Simulation summary

CsCl-type CsAu in Pm-3m, -2% uniaxial strain along [110] / PET-OMAD-S (machine-learned potential) / mean atomic volume: 35.6 Å3/atom; vs measured: unstrained CsAu (Pm-3m): volume 38.71 Å³/atom (diffraction)
Mo4N3 in I4/mmm, No. 139 / DFT-LDA / mean atomic volume: 10.6 Å3/atom
ordered Ge0.5Si0.5O2 in Cmmm, No. 65, ε_[001] = +1%, uniaxial / rigid-ion Morse (force field) / mean atomic volume: 8.9 Å3/atom
Ge5Se4Te in C2/m, at 2 GPa / GGA-PBEsol / mean atomic volume: 21.6 Å3/atom